{"formula": "Li₂SiS₃", "sg": "No. 9", "xc": "r2SCAN+rVV10", "mean atomic volume [A^3/atom]": 19.2}
{"formula": "Sr₂Ni₃Si₃P₆", "sg": "No. 155", "xc": "r2SCAN meta-GGA", "mean atomic volume [A^3/atom]": 18.2}
{"formula": "Cs2PdClF5", "sg": "I4mm", "xc": "r2SCAN meta-GGA", "mean atomic volume [A^3/atom]": 21.8}
{"formula": "PbNiPdF₆", "sg": "No. 7", "xc": "r2SCAN+U", "mean atomic volume [A^3/atom]": 14.8}
{"formula": "B1 rubidium iodide", "xc": "HSEsol", "mean atomic volume [A^3/atom]": 48.7, "lab value": "volume 49.47 Å³/atom (diffraction)"}
{"formula": "LuAgSe₂", "sg": "No. 109", "xc": "r2SCAN+rVV10", "mean atomic volume [A^3/atom]": 23.4}
{"formula": "Cs₂AuSbCl₆", "sg": "No. 225", "xc": "r2SCAN+rVV10", "mean atomic volume [A^3/atom]": 29.8}
{"formula": "NaAgF₃", "sg": "No. 62", "xc": "r2SCAN meta-GGA", "mean atomic volume [A^3/atom]": 13.9}
{"formula": "LaZn₂As₂", "sg": "No. 164", "xc": "r2SCAN meta-GGA", "mean atomic volume [A^3/atom]": 22.0}
{"formula": "NiC2O4", "sg": "P21/c", "xc": "r2SCAN+U", "mean atomic volume [A^3/atom]": 9.8}
{"formula": "LuCoF₆", "sg": "No. 2", "xc": "r2SCAN+U", "mean atomic volume [A^3/atom]": 14.4}
{"formula": "Hf₂RuPdSb₂", "sg": "No. 122", "xc": "DFT (PBE)", "mean atomic volume [A^3/atom]": 21.2}
{"formula": "AlB₃O₆ (aluminum metaborate)", "sg": "No. 5", "xc": "DFT (PBE)", "mean atomic volume [A^3/atom]": 19.6}
{"formula": "YPtP", "sg": "No. 194", "xc": "HSE06 hybrid DFT", "mean atomic volume [A^3/atom]": 18.8}
{"formula": "LiPt₂AlO₆", "sg": "No. 12", "xc": "r2SCAN+rVV10", "mean atomic volume [A^3/atom]": 11.1}
{"formula": "CoTiF₆", "sg": "No. 148", "xc": "r2SCAN+U", "mean atomic volume [A^3/atom]": 13.1}